1. CaCuScSe3 (space group No. 11): DFT (r2SCAN) elastic constant (C44) 29.2 GPa, elastic constant (C55) 31.2 GPa, elastic constant (C66) 42.3 GPa, elastic constant (C15) -5.4 GPa, elastic constant (C25) -1.5 GPa, elastic constant (C35) 6.6 GPa
2. YRh2 (space group No. 194): DFT (r2SCAN) formation energy -0.74 eV/atom [experiment: YRh2 (Fd-3m): formation enthalpy = -196 kJ/mol (by direct-synthesis calorimetry)]
3. VMoSi4 (space group C2/m): DFT (r2SCAN) elastic constant (C44) 206 GPa, elastic constant (C55) 188 GPa, elastic constant (C66) 216 GPa, elastic constant (C15) -5.8 GPa, elastic constant (C25) -22.8 GPa, elastic constant (C35) 65.7 GPa
4. Nb14AlSn (space group No. 123): DFT (r2SCAN) colour CIELAB (L*) 81, colour CIELAB (a*) 3, colour CIELAB (b*) 6, colour CIELAB (C*) 6